Calculated properties

formula  space group  system  functional  remark  result  expt.
VB2C2  Pbam  -  PBE  -  volume 7.9 Å³ per atom  -
Ni₂CoCu  F-43m  -  LDA  -  density of states within about 0.2 eV of the Fermi level 1.249 states/eV per atom; mean Fermi velocity 1.694 10⁵ m/s; spin polarisation near the Fermi level -70.93 %; largest spin moment on one atom 1.617 μB  -
magnesite (magnesium carbonate)  R-3c  biaxially strained by +2% in the (0001) plane  optB88-vdW  -  volume 9.7 Å³ per atom  unstrained MgCO3 (R-3c): volume = 9.32 Å³/atom (diffraction)
manganese selenophosphate  C2/m  constrained to the MnPS₃ lattice  LDA+U  -  largest spin moment on one atom 4.312 μB  unstrained MnPSe3 (layered rhombohedral, R-3): ordered moment = 4.666 μB (powder, for Mn, 15 K, neutron magnetic PDF)
21R-carborundum  -  -  PBE  -  hole mass (harmonic mean over directions) 0.611 m_e  SiC (6H, P63mc): hole mass = 1 m_e (p-type, Hall measurements)
ScGeSbTe₄  R3m  biaxially strained by +2% in the (0001) plane  r2SCAN+rVV10  doubtful: the gap is so narrow that the bands may be crossed or inverted  computed smallest direct gap 0.245 eV  -
ReTiS₄  P-6m2  -  vdW-DF  -  density of states within about 0.2 eV of the Fermi level 0.650 states/eV per atom; spin polarisation near the Fermi level 17.12 %; largest spin moment on one atom 0.110 μB  -
MoPbBa₂O₆  P4/mmm  -  PBEsol  -  density of states within about 0.2 eV of the Fermi level 0.413 states/eV per atom; largest spin moment on one atom 0.000 μB  -
vanadium(IV) selenide  P-3m1  -  PBE+D3(BJ)  doubtful  net moment 0.11 μB per atom  -
SrSbNO₂  I4/mcm  -  MACE-MPA-0 (machine-learned potential)  -  shear modulus (Hill average) 84.55 GPa; Young's modulus (Hill average) 210.0 GPa; elastic constant C11 214.9 GPa; elastic constant C12 72.58 GPa; elastic constant C13 84.67 GPa; elastic constant C33 335.8 GPa  -
Ni4MnAl3  Im-3m  -  WC  -  density of states within about 0.2 eV of the Fermi level 0.565 states/eV per atom; spin polarisation near the Fermi level -23.96 %; largest spin moment on one atom 3.214 μB  -
Cu2PbO2  C2/c  -1.5% biaxial strain in the (010) plane  r2SCAN  -  lattice constant a 8.024 Å; lattice constant b 8.522 Å; lattice constant c 5.916 Å; density 8.143 g/cm³; mean distance to the nearest neighbour 1.930 Å; shortest distance from Pb to its first shell of neighbours 2.276 Å  Cu2PbO2 (C2/c): a = 8.223, b = 8.289, c = 6.015 Å (diffraction, on the paper's own axes)
Ba2ZrTiO6  Fm-3m  +0.5% biaxial strain in the (001) plane  PET-OMat-S (machine-learned potential)  -  volume 14.2 Å³ per atom  -
Nb₃W  Pmma  -  PBEsol  -  computed band gap 0.00 eV  -
AlGaIn₂O₆  P-6m2  +0.75% axial strain in the [0001] direction  PBEsol  -  volume 11.3 Å³ per atom  -
SiGe  Cm  -  SevenNet-0 (machine-learned potential)  -  volume 21.9 Å³ per atom  -